Computed values

## BaZrIrAl (F-43m)
LDA results
calculated electronic band gap: 0.00 eV

## Sr2GaSiAs (P2_1/m)
PBEsol results
calculated electronic band gap: 0.00 eV

## Nb4Ta3Mo2 (P-3m1), on the lattice of Nb4W3Mo2
MACE-MPA-0 (machine-learned potential) results
second-order elastic constant C44: 65.40 GPa
polycrystalline Poisson's ratio ν (Hill average): 0.431
polycrystalline P-wave velocity: 5.098 km s⁻¹
S-wave velocity of the polycrystalline material: 1.777 km s⁻¹
elastic-constant Debye temperature T_D: 234.4 K

## Mg2FeH6 (Fm-3m)
PBE0 results
calculated electronic band gap: 4.66 eV

## Co6PdCu (Pmm2)
PET-OMat-S (machine-learned potential) results
compression modulus: 177 GPa

## LaLuAl2O6 (P-3m1), at 15 GPa
HSE06 results
calculated smallest direct gap: 5.873 eV

## Sr2TaNO3 (Immm)
M11 results
calculated smallest direct gap: 7.065 eV

## Hf3NbC3N (Amm2)
PBEsol results
D(E) averaged from about 0.2 eV below to about 0.2 eV above E_F: 0.268 states/eV per atom

## Ti2Cd (P63/mmc)
PBEsol results
volume per atom: 17.8 Å^3/atom
experimental value: Ti2Cd (I4/mmm): volume 18.36 Å³/atom (diffraction)

## CsIBr6 (C2/m)
PBEsol results
compression modulus: 9 GPa

## TaZnCd2In3 (C2/m)
r2SCAN+rVV10 results
D(E) averaged from about 0.2 eV below to about 0.2 eV above E_F: 0.236 states/eV per atom

## Sc6AlSn (P4/mmm)
r2SCAN results
volume per atom: 22.3 Å^3/atom

## TiCu2 (Cmcm)
HSE06 results
magnetization M: 0.46 μB/atom

## Cs3Ag3P2 (R-3m)
HSE06 results
remark: doubtful: it includes the strain energy of another functional's geometry
formation energy from the elements: -0.35 eV per atom

## ZnSiN2 (R3m)
PET-MAD-S 1.6 (machine-learned potential) results
volume per atom: 10.4 Å^3/atom

## MgCu2F6 (P-31m)
PBEsol results
magnetization M: 0.22 μB/atom

## MgCd2HgTe4 (P3m1)
TASK results
calculated electronic band gap: 1.30 eV

## C3H12AlN (R3m), +1.2% biaxial strain in the (11-20) plane
rVV10 results
volume per atom: 9.1 Å^3/atom

## SrTiN2O8 (C2/c)
SevenNet-0+D3(BJ) (machine-learned potential) results
softest optical mode frequency at q = 0 (negative if unstable): 27.67 1/cm

## Li4MnTe4 (I-42m)
PBEsol results
remark: without LO-TO splitting
top zone-centre optical mode: 334 1/cm

## Ca2PdAu3In2 (P3m1), +2% biaxial strain in the (0001) plane, other dimensions held
PBEsol results
D(E) averaged from about 0.2 eV below to about 0.2 eV above E_F: 0.476 states/eV per atom
energy relative to the unstrained structure: 10.38 meV/atom
average in-plane normal stress (+ tensile, − compressive): 3.706 GPa

## CoCuO4 (I4_1md)
HSE06 results
formation energy from the elements: -0.26 eV per atom

## FeCoPt4 (P2_1/m)
PET-OMat-S (machine-learned potential) results
remark: without LO-TO splitting
top zone-centre optical mode: 204 1/cm

## Sn2PtS6 (P-3m1)
r2SCAN+D3(BJ) results
density: 5.369 g/cm^3
average nearest-neighbor distance: 2.506 angstrom
cell parameter a: 3.617 angstrom
average nearest-neighbor distance at the 6-coordinate Sn site: 2.558 angstrom